Computed values

With HSE06, we obtain for AgBO2 (space group I-42d) a calculated energy gap of 2.89 eV.

With evGW@r2SCAN, we obtain for LiZrRhSn (space group F-43m) (biaxial ε_∥ = -1.5%, (001) plane) a calculated energy gap of 1.71 eV.

With LDA, we obtain for Sr2B2S5 (space group P1) a calculated energy gap of 2.57 eV.

With HSE06@PBE, we obtain for AgGaTe2 (space group I-42d) a calculated energy gap of 1.11 eV. In experiments on it, the band gap is 1.32 eV.

Calculations on Ca4Te3O (space group Pm-3m) with LAK yield a calculated energy gap of 1.90 eV.

Calculations on In2Sc3N5 (space group C2/m) with LC-ωPBE yield a calculated energy gap of 7.19 eV.

Calculations on Cs3LaSc2S6 (space group Cm) with r2SCAN yield a calculated energy gap of 2.46 eV.

With TPSS, we obtain for TaPTe (space group C2/m) a calculated energy gap of 0.00 eV.

With OFR2, we obtain for Y2Cu2Zn (space group Immm) a calculated energy gap of 0.00 eV.

With HSE06, we obtain for AuCdCuZn (space group F-43m) a calculated energy gap of 0.00 eV.

With HSE06, we obtain for LaNiAl4Ge2 (space group R-3m) (biaxial ε_∥ = -1%, (0001) plane) a calculated energy gap of 0.00 eV.

Calculations on ramsdellite TiO2 (P = 5 GPa) with HISS yield a calculated energy gap of 4.98 eV. In experiments on TiO2 (phase not stated) at ambient pressure, the band gap is 3.0 eV (298 K).